Simulation summary

compound	symmetry	system	method	largest spin moment on one atom [μB]	observed
BFO (BiFeO3)	R3c, no. 161	external pressure of 5 GPa	AM05	3.526	BiFeO3 (R3c): ordered moment = 3.9 μB (for Fe, give or take 0.2, including the spin that spreads onto neighbouring oxygen, at 5 K, by inelastic neutron scattering, on a single crystal)
MgNiTi2O6	R3, no. 146	external pressure of 2.5 GPa	vdW-DF-C09	1.494	-
TaVP	Pnma, no. 62	-	PBE	0.000	-
LiBaV2F11	I4/m, no. 87	-	PBE+U	1.030	-
GdCoSn4	Pmma, no. 51	-	PBE+U	6.970	-
NaCrSe2	R-3m, no. 166	+3% biaxial strain in (0001), no Poisson relaxation	PBE+U	3.405	unstrained NaCrSe2 (R-3m): ordered moment = 2.3 μB (for Cr, neutron diffraction)
Ag5CoF8	R-3m	-	PBE+U	2.880	-
Lu2ScTiO6	I4/m, no. 87	-	HSE06+D3(BJ)-ATM	0.540	-